[PBEsol+SOC] GdScSi [I4/mmm]: net magnetization = 2.6 μ_B/atom
[r²SCAN] RhC₆N₆H₃ [P3̄1m, trigonal]: V/N = 14 A^3/atom
[r²SCAN] SnGa2GeP4 [Fmm2]: electronic density of states near the Fermi level (within about 0.2 eV) = 0.242 states/eV per atom
[HSE] MgV2O5 [Cmcm], +1.12% shear strain between [001] and [100]: net magnetization = 0.2 μ_B/atom
[GGA-PBEsol] CsBiSe2 [R3m]: calculated lowest direct bandgap = 1.270 eV
[AM05] titanium orthosilicate (TiSiO₄) [Cmmm, orthorhombic]: frequency of the lowest Γ-point optical mode (negative values denote imaginary frequencies) = 76.88 cm⁻¹
[MACE-MPA-0 (machine-learned potential)] IrAsTe [Pmn2₁, orthorhombic]: frequency of the lowest Γ-point optical mode (negative values denote imaginary frequencies) = 93.67 cm⁻¹
[r²SCAN] La₂BiTe [Pmmm, orthorhombic]: electronic density of states near the Fermi level (within about 0.4 eV) = 0.520 states/eV per atom, E − E(I41/amd ordering) = 0.632 meV/atom
[r²SCAN] In₃Al₂PSb₄ [Cm, monoclinic]: direction-averaged hole mass m_h (harmonic mean) = 0.121 m_0
[Hartree-Fock] zinc telluride (ZnTe) [P4₂/mnm, tetragonal], sheared by +4.5% between the [110] and [001] axes: onset of the high-absorption region (α ≥ 10/μm) = 8.462 eV, reflectance R at λ = 589 nm = 10.85 %, n(589 nm) = 1.982, extinction coefficient k at 589 nm = 0.000, n(193 nm) = 2.275, extinction coefficient k at 193 nm = 0.000 [experiment: unstrained ZnTe (zincblende, F-43m): refractive index = 2.8 (at 1030 nm)]
[MACE-MPA-0 (machine-learned potential)] Ag7Cu [P4/mmm], -1% biaxial strain in the (110) plane: V/N = 17 A^3/atom
[HSE06+D3(BJ)] HoSCl [Pmmn], at 8 GPa: net magnetization = 1.3 μ_B/atom
[GLLB-SC] KMg4PAs2 [P4/mmm], at 2 GPa: electron effective mass = 0.37 m_0
[SevenNet-l3i5 (machine-learned potential)] AuBSe₂ [I4̄2d, tetragonal]: V/N = 20 A^3/atom
[HSE06@PBE] YTaO4 [P21]: calculated lowest direct bandgap = 5.236 eV [experiment: YTaO4 (C2/c): band gap = 5.0 eV (transmittance)]
[WC] PtSi₄ [Ccce, orthorhombic], at a pressure of 7.5 GPa: calculated band gap E_g = 0.0 eV